First-principles data

B₂CoCrO₆ [No. 15]
functional: r²SCAN+U
volume: 7.8 Å³ per atom

As₂GaK₇ [No. 12]
functional: r2SCAN meta-GGA
net magnetic moment: 0.00 μB per atom

PbSnC4N2H16I4Br2 [P1]
functional: optB86b-vdW
density: 3.58 g/cm³
energy above competing phases: 51 meV/atom

CrO₆Rh₃ [No. 7]
functional: r2SCAN meta-GGA
volume: 10.0 Å³ per atom

AlGeO₄Tl [No. 33]
functional: HSE06 hybrid DFT
volume: 16.2 Å³ per atom

As₄BaCs₄O₁₂Sr₃ [No. 1]
functional: DD-r²SCANH with spin-orbit coupling
calculated band gap: 6.26 eV

CoGeTe [No. 14]
functional: HSE06 hybrid DFT
calculated band gap: 0.65 eV
measured: CoGeTe (orthorhombic, Pbca): band gap 0.6 eV (approximate)

F₂HKMg [No. 123]
functional: r²SCAN+rVV10
volume: 12.5 Å³ per atom

ScHfN2 [P-3m1], no spin
functional: r2SCAN meta-GGA
formation energy: -2.07 eV per atom

Mg₄N₁₁Zr₇ [No. 12]
functional: r²SCAN+rVV10
contrast of the reflectance between polarisations at 1064 nm: 65 points

O₆Ta₂V [No. 136], temperature: 300, grain: 50, mass of: Ta, mass: 51.0
functional: Boltzmann equation in r²SCAN+U, with Ta's mass set to 51
remark: without scattering by spins
lattice thermal conductivity along b at 300 K by the Boltzmann equation in r2SCAN+U, with one element's mass changed: 11.11 W/(m K)
lattice thermal conductivity along c at 300 K by the Boltzmann equation in r2SCAN+U, with one element's mass changed: 10.65 W/(m K)
mean lattice thermal conductivity in grains of 50 nm at 300 K by the Boltzmann equation in r2SCAN+U, with one element's mass changed: 6.13 W/(m K)

distorted 1T-NbTe₂
functional: G0W0 from r²SCAN
lifetime of electrons at 2 eV by G0W0: 5.6 fs
inelastic mean free path of electrons at 2 eV by G0W0: 1.1 nm
inelastic mean free path of electrons at 5 eV by G0W0: 1.1 nm
lifetime of holes at 2 eV by G0W0: 5.6 fs
inelastic mean free path of holes at 2 eV by G0W0: 1.8 nm

MgTiTeO6 [P42nm], temperature: 300
functional: r²SCAN+U
lattice thermal conductivity along c at 300 K by the Boltzmann equation in r2SCAN+U: 14.19 W/(m K)

Al₂Ba₃Sb₄ [No. 58], temperature: 300
functional: r2SCAN meta-GGA
lattice thermal conductivity along c at 300 K by the Boltzmann equation in r2SCAN: 2.89 W/(m K)

Ti2GaO [P63/mmc]
functional: r2SCAN meta-GGA
remark: the magnetic order is undecided
largest atomic moment: 0.19 μB
magnetisation: 0.00 T
size of the spin polarisation at Fermi level: 0.00 %
lead of parallel spins over the best other order: -1 meV per magnetic atom

Pb₈S₁₁ [No. 5], temperature: 300, bands: hse06, carriers: holes, doping: 19
functional: AMSET (r²SCAN's bands fitted to HSE06's, with spin-orbit coupling)
mobility of holes at 300 K by AMSET: 51 cm²/(V s)
mobility of holes at 300 K by AMSET along the second-best axis: 46 cm²/(V s)
share of polar phonons in the pure crystal's scattering of holes at 300 K: 96 %
rate at which polar phonons scatter holes in the pure crystal at 300 K: 72.5 per ps
mobility with 10¹⁹ holes per cm³ at 300 K by AMSET: 95 cm²/(V s)
conductivity with 10¹⁹ holes per cm³ at 300 K by AMSET: 152 S/cm

Al₂MgNi [No. 63]
functional: r²SCAN, at 300 K with vibrations
volume at 300 K with vibrations by r2SCAN: 15.78 Å³ per atom

AlCoO₃ [No. 148]
functional: r²SCAN+U
density: 5.21 g/cm³
energy above competing phases: 48 meV/atom

Ca2Cu9Zn8 [R-3m], spin-orbit: if heavy
functional: r2SCAN meta-GGA
phonon-limited resistivity at 300 K along the best direction in r2SCAN, with any correction for spin-orbit coupling: 15.56 μΩ cm
ratio of the highest to the lowest resistivity by direction in r2SCAN, with any correction for spin-orbit coupling: 1.10
phonon-limited resistivity at 77 K by Ziman's formula in r2SCAN, with any correction for spin-orbit coupling: 2.88 μΩ cm
rise of the phonon-limited resistivity with temperature at 300 K in r2SCAN, with any correction for spin-orbit coupling: 0.355 % per K
Drude lifetime of the electrons at 300 K in r2SCAN, with any correction for spin-orbit coupling: 11.3 fs
plasma energy in r2SCAN, with any correction for spin-orbit coupling: 5.12 eV

BeS₄Zn₃ [No. 121]
functional: r2SCAN meta-GGA
volume: 18.1 Å³ per atom

WTe2 [P63/mmc]
functional: HSE06+D3
formation energy: -0.13 eV per atom
measured: WTe2 (Pmn21): formation enthalpy -38 kJ/mol (single crystal, 298.15 K, fluorine combustion calorimetry)

BeCuF₄ [No. 15]
functional: r²SCAN+U
largest atomic moment: 0.81 μB
magnetisation: 0.00 T
lead of parallel spins over the best other order: -1 meV per magnetic atom

Hf2Zr2Os2PdPtSb4 [Pmm2], (100) surface
functional: r2SCAN meta-GGA
remark: may be polar
surface energy: 1.71 J/m²

Hg₂Th [No. 194]
functional: r2SCAN meta-GGA
volume: 25.9 Å³ per atom
measured: volume 25.12 Å³/atom (diffraction)